Q: What does DFT (PBEsol) give for NiAg₂Al₅ in Pmm2 ((001) biaxial strain, ε = -1.2%)?
A: The mean atomic volume is 15.1 Å³/atom.

Q: What does DFT (r2SCAN) give for GeSi₅N₈ in Pm ((100) biaxial strain, ε = -1.2%)?
A: The mean atomic volume is 10.5 Å³/atom.

Task: estimate the AM05 result for Zr₂TiVSi₄ in Pmm2 (at p = 12 GPa).
Answer: mean atomic volume 14.7 Å³/atom

Q: What does DFT (PBE) give for TaSiC₂ in P3m1 ((0001) biaxial strain, ε = +0.5%)?
A: The mean atomic volume is 12.5 Å³/atom.

Task: estimate the CHGNet 0.3.0 (machine-learned potential) result for zirconium oxide in Fm3̄m.
Answer: mean atomic volume 11.4 Å³/atom
As measured, ZrO2 (Fm-3m) has a volume of 10.99 Å³/atom (diffraction).

Q: What does DFT (PBE) give for NbWMo₂ in P2/m ((001) biaxial strain, ε = -2%)?
A: The mean atomic volume is 16.1 Å³/atom.

Task: estimate the MACE-MPA-0 (machine-learned potential) result for CrVO₃ in R32 ((0001) biaxial strain, ε = +2%).
Answer: mean atomic volume 10.7 Å³/atom

Q: What does MACE-MPA-0 (machine-learned potential) give for Hg₂AsF in R3m (at p = 10 GPa)?
A: The mean atomic volume is 17.2 Å³/atom.

Task: estimate the DFT (r2SCAN) result for In₆P₄SbAs in Cm.
Answer: mean atomic volume 27.6 Å³/atom

Task: estimate the DFT (PBE) result for TiNbGe₂ in Cmmm ((001) biaxial strain, ε = -1.5%).
Answer: mean atomic volume 16.4 Å³/atom

Q: What does r2SCAN+SOC give for vacancy-ordered double perovskite cesium hexachlorostannate(IV)?
A: The mean atomic volume is 32.0 Å³/atom.
In experiments on it, the volume is 30.77 Å³/atom (diffraction).

Q: What does PET-MAD-S 1.6+D3(BJ) (machine-learned potential) give for Ti2Sn3S10 in C2/m (+2.25% uniaxial strain along [010])?
A: The mean atomic volume is 21.8 Å³/atom.

Q: What does SevenNet-0 (machine-learned potential) give for WMoCo₆ in P6̄m2?
A: The mean atomic volume is 11.6 Å³/atom.

Q: What does DFT (PBEsol) give for half-Heusler LuNiSb in F4̄3m?
A: The mean atomic volume is 19.6 Å³/atom.
Experimentally, LuNiSb (F-43m) has a volume of 20.04 Å³/atom (diffraction).

Task: estimate the PET-MAD-S 1.6 (machine-learned potential) result for InAlSb2 in P-4m2 (+0.5% uniaxial strain along [100]).
Answer: mean atomic volume 32.2 Å³/atom

Q: What does EAM (force field) give for TaW₇ in C2/m ((001) biaxial strain, ε = -0.75%)?
A: The mean atomic volume is 15.9 Å³/atom.